Calculated properties

Crystal	Space group	System	Functional	Remark	Average volume per atom [Å³ per atom]	observed
B2 AlRu	Pm-3m	-	revPBE	-	13.7	volume 13.39 Å³/atom (diffraction)
Si₃C₂	Cm	+1.6% uniaxial strain parallel to [010]	MEAM (force field)	doubtful: it relaxed to a cell whose proportions differ from the given one's by over 8%	12.2	-
Ac₂ZnSn	Fm3̄m	+1% equibiaxial strain in (001)	DFT-LDA	-	30.2	-
dyscrasite (Ag₃Sb)	Pmm2	-	GGA-PBEsol	-	18.9	volume 18.69 Å³/atom (diffraction)